PET-MAD-S 1.6 (machine-learned potential) run on Zn4SeO7 in F-43m, keeping the Zn4TeO7 lattice finished: longitudinal speed of sound in a polycrystal = 5.536 km/s, transverse speed of sound in a polycrystal = 2.740 km/s, elastic Debye temperature = 388.1 K
EAM (force field) run on WPt3 in I4/mmm, -2.25% (001) biaxial strain, out-of-plane dimension fixed finished: energy relative to the unstrained cell = 24.11 meV/atom, mean in-plane stress, positive in tension = -11.56 GPa
PBE run on 10H-zinc sulfide in P63mc, +3% (10-10) biaxial strain, out-of-plane dimension fixed finished: hole mass (harmonic mean over directions) = 0.391 m_e, energy relative to the unstrained cell = 16.62 meV/atom, mean in-plane stress, positive in tension = 4.313 GPa [lab value: unstrained ZnS (phase not stated): hole mass = 0.58 m_e]
LDA run on W2SeTe3 in P3m1, (0001) biaxial strain, ε = +3.6% finished: energy relative to the unstrained cell = 31.75 meV/atom, mean in-plane stress, positive in tension = 5.962 GPa
PBEsol run on TiNb2N3 in P-3m1, keeping the HfNb2N3 lattice finished: density of states within about 0.2 eV of the Fermi level = 0.483 states/eV per atom
PBEsol run on octalithium plumbate (Li8PbO6) in R-3, (11-20) biaxial strain, ε = -2% finished: lattice constant c = 15.33 Å, density = 4.413 g/cm³, mean distance to the nearest neighbour = 1.915 Å, shortest distance from O to its first shell of neighbours = 1.847 Å, longest distance from O to its first shell of neighbours = 2.217 Å, strain normal to the (11-20) plane = 1.592 % [lab value: unstrained Li8PbO6 (R-3): a = 5.543, c = 15.63 Å (diffraction)]
r2SCAN+rVV10 run on 2H-WSe2 in P63/mmc, +1.2% biaxial strain in the (0001) plane finished: energy relative to the unstrained cell = 4.103 meV/atom, mean in-plane stress, positive in tension = 2.691 GPa
MACE-MPA-0 (machine-learned potential) run on copper gallium oxide (CuGaO2) in R3m finished: volume = 12.6 Å³/atom [lab value: CuGaO2 (R-3m): volume = 11.32 Å³/atom (diffraction)]
vdW-DF run on hcp Zn in P63/mmc, +0.75% biaxial strain in the (11-20) plane finished: volume = 15.5 Å³/atom [lab value: unstrained Zn (P63/mmc): volume = 15.21 Å³/atom (diffraction)]
LDA run on CrWN2 in P-6m2 (remark: doubtful: it includes the strain energy of another functional's geometry) finished: formation energy = -0.73 eV/atom
PBEsol run on MgCdTe2 in P-4m2, -2.4% uniaxial strain along [001] (remark: without LO-TO splitting) finished: highest zone-center phonon = 252 cm-1
PET-OMat-S (machine-learned potential) run on Ti2NbCN2 in I4mm finished: elastic constant C44 = 137.6 GPa, Poisson's ratio (Hill average) = 0.244, longitudinal speed of sound in a polycrystal = 8.822 km/s, transverse speed of sound in a polycrystal = 5.135 km/s, elastic Debye temperature = 778.0 K